DFT results

With HSE06 hybrid DFT, we obtain for L21 YCu₂In a mean atomic volume of 18.3 Å³/atom. Experiment gives YCu2In (Fm-3m) a volume of 17.98 Å³/atom (diffraction).
Calculations on Cd₂Zn₄S₃Te₃ (P3m1, trigonal) with DFT (PBEsol) yield a mean atomic volume of 25.3 Å³/atom.
With r2SCAN meta-GGA, we obtain for Ag₂SO₂ (Fdd2, orthorhombic) a mean atomic volume of 14.8 Å³/atom.
With r²SCAN+rVV10, we obtain for ordered Sn₀.₂₅Ge₀.₂₅Si₀.₅O₂ (P2/m, monoclinic) a mean atomic volume of 9.1 Å³/atom.
Calculations on TaMo₆ (R3̄m, rhombohedral) with PET-OMat-S (machine-learned potential) yield a mean atomic volume of 16.1 Å³/atom.
Calculations on RbYSe₂ (R3̄m, rhombohedral) with WC yield a mean atomic volume of 29.6 Å³/atom.
With PET-MAD-S 1.6 (machine-learned potential), we obtain for Ti2MoAu (P4/mmm) a mean atomic volume of 16.2 Å³/atom.
With r²SCAN+SOC, we obtain for Hg₄Cu (I4/mmm, tetragonal) a mean atomic volume of 21.2 Å³/atom.
With vdW-DF3-opt2, we obtain for Ag₂AlBO₄ (I4̄, tetragonal) a mean atomic volume of 11.0 Å³/atom.
With DFT (PBEsol), we obtain for Ca2La4CoNi3 (Cm) (-2% biaxial strain in the (001) plane) a mean atomic volume of 24.7 Å³/atom.
Calculations on Hg₃Mg₄Se₇ (R3, rhombohedral) with HSE06 hybrid DFT yield a mean atomic volume of 27.6 Å³/atom.
Calculations on lithium iodate (LiIO₃) (P6₃, hexagonal) (pressure: 2.5 GPa) with DFT-LDA yield a mean atomic volume of 11.6 Å³/atom. As measured, LiIO3 (P63) at ambient pressure has a volume of 13.44 Å³/atom (diffraction).
With r2SCAN meta-GGA, we obtain for PbCd₅Te₅S (R3, rhombohedral) a mean atomic volume of 34.8 Å³/atom.
With PBEsol+D3(BJ), we obtain for ordered AlP₀.₈As₀.₂ (Imm2, orthorhombic) (pressure: 2 GPa) a mean atomic volume of 20.0 Å³/atom.
Calculations on Tl₃In₂Cl₂Br₃ (Cm, monoclinic) (ε_biax = +1.2% in the (001) plane) with DFT (PBEsol) yield a mean atomic volume of 33.6 Å³/atom.
Calculations on ordered Sn₀.₂₅Ge₀.₇₅ (R3m, rhombohedral) (ε_biax = +1.5% in the (0001) plane) with PET-OMAD-S (machine-learned potential) yield a mean atomic volume of 26.3 Å³/atom.
With PET-OMat-S (machine-learned potential), we obtain for SrPtZnAl2 (I4mm) a mean atomic volume of 20.7 Å³/atom.
Calculations on Na₂BiInTe₄ (P2/m, monoclinic) with MS1 yield a mean atomic volume of 31.5 Å³/atom.
Calculations on Sr₂AsBr (R3̄m, rhombohedral) (ε_biax = +1.2% in the (0001) plane) with PET-OMAD-S (machine-learned potential) yield a mean atomic volume of 32.4 Å³/atom.
With DFT-LDA, we obtain for TaMo2 (Cmme) a mean atomic volume of 15.8 Å³/atom.
Calculations on inverse perovskite Sc₃InN with DFT-LDA yield a mean atomic volume of 16.7 Å³/atom. In the lab, it shows a volume of 17.60 Å³/atom (diffraction).
Calculations on A15 Ti₃Ir (Pm3̄n, cubic) with r2SCAN meta-GGA yield a mean atomic volume of 15.6 Å³/atom. Experiment gives it a volume of 15.71 Å³/atom (diffraction).
With r2SCAN meta-GGA, we obtain for silver indium selenide (AgInSe₂) (R3̄m, rhombohedral) (ε_biax = +1.5% in the (112̄0) plane) a mean atomic volume of 23.0 Å³/atom. In the lab, unstrained AgInSe2 (I-42d) shows a volume of 27.00 Å³/atom (diffraction).
With AM05, we obtain for VCrC (P3m1, trigonal) a mean atomic volume of 10.0 Å³/atom.
With r2SCAN meta-GGA, we obtain for B5N2P2As (I-4m2) (at 2.5 GPa) a mean atomic volume of 9.5 Å³/atom.
Calculations on Mo₂InC (P6̄m2, hexagonal) with DFT (PBEsol) yield a mean atomic volume of 14.1 Å³/atom.
Calculations on Na₂GeCl₄ (Cmmm, orthorhombic) with DFT-LDA yield a mean atomic volume of 23.0 Å³/atom.
Calculations on digallium pentatelluride (Ga₂Te₅) (I4/m, tetragonal) with DFT (PBEsol) yield a mean atomic volume of 30.1 Å³/atom.
With PBE0, we obtain for ordered Al₂Se₁.₅S₁.₅ (P1, triclinic) a mean atomic volume of 23.8 Å³/atom.
Calculations on LaPt₃Zn₂ (P6/mmm, hexagonal) with HSE06 hybrid DFT yield a mean atomic volume of 18.1 Å³/atom.
Calculations on Na2HgGeSSe3 (Cm) with DFT (PBEsol) yield a mean atomic volume of 25.2 Å³/atom.
With vdW-DF, we obtain for HfWMo₂Te₈ (C2, monoclinic) a mean atomic volume of 30.0 Å³/atom.